Computed values

ZrV2N3 (P-3m1); PET-OMAD-S (machine-learned potential); formation energy -1.38 eV/atom
Ag5CuSn2 (Pm), +3% biaxial strain in the (001) plane; DFT (LDA) (remark: doubtful: the k-mesh, or the interpolation on it, may be too coarse); electronic density of states near the Fermi level (within about 0.2 eV) 0.297 states/eV per atom
anti-K2NiF4-type Ca4P2O, under biaxial strain of +2.25% in the (110) plane; rev-vdW-DF2; volume per atom 22.4 Å³ per atom
10H-ZnS, under biaxial strain of +0.8% in the (0001) plane; DFT-PBE; electron effective mass m* 0.17 m0 [expt.: unstrained ZnS (phase not stated): electron mass 0.27 m_e (300 K, zincblende and wurtzite not distinguished)]
TaNb3O8 (C2/m), pressure: 10 GPa; DFT-PBEsol; maximum first-shell O–neighbour separation r_max 2.049 Å; change in cell volume -4.167 %
HfMoN2 (P-6m2); PET-OMAD-S (machine-learned potential); VRH shear modulus G 71.89 GPa; Young's modulus (Voigt–Reuss–Hill average) 196.1 GPa; single-crystal elastic constant C11 338.4 GPa; single-crystal elastic constant C12 240.3 GPa; single-crystal elastic constant C13 118.3 GPa; single-crystal elastic constant C33 534.2 GPa
Rb2AgI3 (P-3m1); MACE-MPA-0 (machine-learned potential); volume per atom 42.4 Å³ per atom [expt.: Rb2AgI3 (Pnma): volume 41.90 Å³/atom (diffraction)]
ZrTiSe4 (I-4m2), +3% axial strain in the [100] direction; GFN1-xTB (tight binding); electronic density of states near the Fermi level (within about 0.2 eV) 0.528 states/eV per atom; E_strained − E_unstrained 9.499 meV per atom; applied uniaxial stress (σ > 0 for tension) 4.125 GPa
In5P4As (Imm2), +3% axial strain in the [010] direction; PBE+D4; E_strained − E_unstrained 5.835 meV per atom; applied uniaxial stress (σ > 0 for tension) 2.299 GPa
SnGe (P63/mmc); RPBE (remark: doubtful: it includes the strain energy of another functional's geometry); relative energy vs. the R-3m polymorph 120.1 meV per atom
InAlSb2 (P3m1); DFT-PBEsol; lowest optical phonon frequency at Γ (imaginary shown as negative) 35.73 1/cm
simple cubic Bi (Pm-3m); SCAN; electronic density of states near the Fermi level (within about 0.2 eV) 0.524 states/eV per atom; avg. Fermi velocity v_F 17.70 10⁵ m/s
GdCuSn (P63mc); DFT-PBE; lattice constant a 4.574 Å; c lattice constant 7.395 Å; ρ_calc 8.415 g cm⁻³; mean nearest-neighbor separation 2.801 Å [expt.: a = 4.534 Å (single crystal, single-crystal X-ray diffraction)]
B2 CsCl; PET-OMAD-S+D3(BJ) (machine-learned potential); volume per atom 31.5 Å³ per atom [expt.: volume 35.04 Å³/atom (diffraction)]
zinc-blende CuBr, under biaxial strain of +2% in the (001) plane; rev-vdW-DF2; calculated direct gap E_g,dir 0.176 eV [expt.: unstrained CuBr (γ, cubic, F-43m): band gap 3.08 eV (direct, at low temperature)]
Ga4PAs3 (R3m), +1% biaxial strain in (0001), no Poisson relaxation; PBEsol+D3(BJ); calculated direct gap E_g,dir 0.229 eV [expt.: Ga4PAs3 (alloy, F-43m): band gap 1.72 eV (film, photoluminescence)]